Q: What does PBE give for CsLiCuF4 (space group P4/mmm)?
A: The D(E) averaged from about 0.2 eV below to about 0.2 eV above EF is 0.133 states/eV per atom, the near-EF spin polarization is -97.47 % and the largest on-site spin moment is 0.717 μ_B.

Task: estimate the MACE-MPA-0 (machine-learned potential) result for the aluminum lead tin oxide Al2PbSnO6 (space group P4/mmm).
Answer: V/N 14.2 A^3/atom

Task: estimate the PBEsol result for the calcium scandium zirconium oxide CaSc2ZrO6 (space group P21/c).
Answer: ρ 4.188 g/cm^3, mean nearest-neighbour distance 2.056 Å, unit-cell edge length a 8.888 Å, cell parameter along the b axis 5.141 Å, c-axis length 5.507 Å and cell angle beta (conventional cell) 91.69 deg

Task: estimate the r2SCAN result for skutterudite IrP3.
Answer: bulk modulus B0 183 GPa

Q: What does PBEsol give for a nanosheet of MoSeTe (+4.8% biaxial strain in its plane)?
A: The calculated band gap is 0.70 eV.

Q: What does PBEsol give for the sodium lanthanum zirconium oxide NaLaZr2O6 (space group P4/mmm)?
A: The enthalpy of formation is -3.22 eV atom⁻¹.

Q: What does LDA give for AlBN2 (space group P-62m)?
A: The V/N is 10.6 A^3/atom.

Q: What does PBEsol give for OsSbSe (space group P21/c) (+1.6% biaxial strain in the (001) plane)?
A: The ΔE vs. the undeformed cell is 10.11 meV atom⁻¹ and the mean in-plane stress σ∥ (positive = tensile) is 5.164 GPa.

Q: What does MACE-MPA-0 (machine-learned potential) give for Mg2TiGeSe6 (space group R3) (remark: without LO-TO splitting)?
A: The ω_max(Γ) is 237 cm-1.

Task: estimate the r2SCAN result for intermetallic Ta3Mg (space group Pm-3n).
Answer: D(E) averaged from about 0.2 eV below to about 0.2 eV above EF 1.191 states/eV per atom

Task: estimate the SevenNet-l3i5+D3(BJ) (machine-learned potential) result for a nanosheet of ZrNBr (-2% biaxial strain in its plane).
Answer: ΔE vs. the undeformed cell 9.468 meV atom⁻¹ and mean in-plane 2D stress (positive = tensile) -3.123 N/m

Task: estimate the PBEsol result for the lutetium platinum silicide LuPt2Si2 (space group I4/mmm).
Answer: unit-cell edge length a 4.102 Å, c-axis length 9.788 Å, ρ 12.53 g/cm^3 and mean nearest-neighbour distance 2.507 Å
Measurements on LuPt2Si2 (I4/mmm) find a = 4.095, c = 9.939 Å (diffraction).

Task: estimate the GLLB-SC result for Ca2PI (space group R-3m).
Answer: harmonic average of the effective mass of holes over crystal directions 0.806 m0

Q: What does RPBE give for the strontium zirconium ruthenium oxide Sr2ZrRuO6 (space group P4/mmm) (at 2 GPa) (remark: doubtful)?
A: The D(E) averaged from about 0.2 eV below to about 0.2 eV above EF is 0.275 states/eV per atom and the largest on-site spin moment is 1.343 μ_B.

Task: estimate the SevenNet-l3i5 (machine-learned potential) result for ZnHfO3 (space group R3c) (+1% biaxial strain in the (11-20) plane).
Answer: ΔE vs. the undeformed cell 1.826 meV atom⁻¹ and mean in-plane stress σ∥ (positive = tensile) 2.428 GPa

Q: What does PBE give for intermetallic La5Sn3 (space group P63/mcm)?
A: The V/N is 34.5 A^3/atom.

Q: What does Stillinger-Weber (force field) give for CdHg3Te4 (space group P-4m2) (+1.5% shear strain between [100] and [001])?
A: The ΔE vs. the undeformed cell is 0.449 meV atom⁻¹ and the shear stress σs is 0.293 GPa.

Q: What does PET-OMat-S (machine-learned potential) give for Li4AsCl (space group R-3m)?
A: The elastic constant C44 is 8.48 GPa.

Q: What does vdW-DF give for TiReS2Se2 (space group P-6m2) (-2.25% biaxial strain in the (0001) plane) (remark: doubtful)?
A: The magnetic moment per atom is 0.07 μ_B/atom.

Task: estimate the HSE06 result for CuAu-ordered InGaSb2.
Answer: calculated band gap 0.25 eV
Experimentally, Ga0.5In0.5Sb (alloy, F-43m) has a band gap of 0.34 eV.

Task: estimate the r2SCAN result for SnGeC4 (space group P3m1) (remark: doubtful: the cell is unstable against strain in DFT).
Answer: elastic constant C11 38.77 GPa, elastic constant C12 370.6 GPa, elastic constant C13 70.55 GPa, elastic constant C33 512.0 GPa and elastic constant C44 75.65 GPa

Task: estimate the LDA result for intermetallic LiPd2Sn (space group Fm-3m).
Answer: enthalpy of formation -0.65 eV atom⁻¹

Task: estimate the SevenNet-0+D3(BJ) (machine-learned potential) result for the yttrium gallium aluminum oxide Y2GaAlO6 (space group R3).
Answer: elastic constant C44 78.37 GPa, VRH Poisson's ratio 0.274, longitudinal sound speed in the polycrystalline material 6.649 km s⁻¹, shear sound speed (polycrystalline) 3.709 km s⁻¹ and elastic Debye temperature θD 556.8 K

Task: estimate the r2SCAN result for Ga2AlAsSb2 (space group P3m1).
Answer: calculated band gap 0.64 eV